{"formula": "HfZrO4", "sg": "Pmmn, no. 59", "case": "+1% uniaxial strain along [100]", "xc": "DFT-PBE", "distance from hafnium to the furthest atom in its first coordination sphere [angstrom]": 2.076, "average strain perpendicular to the loading direction [%]": -0.336}
{"formula": "CoPt", "sg": "Pm-3m, no. 221", "xc": "MS2", "average DOS within approximately ±0.2 eV of the Fermi level [states/eV per atom]": 2.007, "⟨v_F⟩ [10⁵ m/s]": 1.956, "spin polarization P close to the Fermi level [%]": -90.58, "maximum site-projected spin moment [μB]": 2.018, "experiment": "CoPt (P4/mmm): ordered moment = 1.7 μB (powder, for Co, neutron diffraction)"}
{"formula": "RbLiPb2Cl6", "sg": "P4/mmm", "xc": "PET-MAD-S 1.6 (machine-learned potential)", "mean atomic volume [Å³ per atom]": 36.0}
{"formula": "Sc5AlN6", "sg": "P31m, no. 157", "case": "on the lattice of Ga5AlN6", "xc": "HSE03", "computed minimum vertical band gap [eV]": 4.171}